## KAlSiO4 [P31c]
r²SCAN results
volume: 14.4 Å³/atom
measured: volume 14.32 Å³/atom (diffraction)

## InVO4 [Cmcm], free holes
HSE06 + SOC results
highest power factor over relaxation time (300 K): 17 ×10¹⁰ W/(m K² s)
highest power factor over relaxation time (600 K): 40 ×10¹⁰ W/(m K² s)
highest power factor over relaxation time (900 K): 50 ×10¹⁰ W/(m K² s)

## Mg3Se2S [Immm], free holes
r²SCAN + SOC results
Seebeck coefficient at 300 K (doping 1e+18 per cm³): 550 μV/K
Seebeck coefficient at 300 K (doping 1e+19 per cm³): 356 μV/K
Seebeck coefficient at 300 K (doping 1e+20 per cm³): 185 μV/K
Seebeck coefficient at 300 K (doping 1e+21 per cm³): 61 μV/K

## Zn3Ga2Cr12S24 [I-4m2]
r²SCAN results
mean on site force constant (Zn): 106 N/m
mean on site force constant (Ga): 164 N/m
mean on site force constant (Cr): 198 N/m
mean on site force constant (S): 158 N/m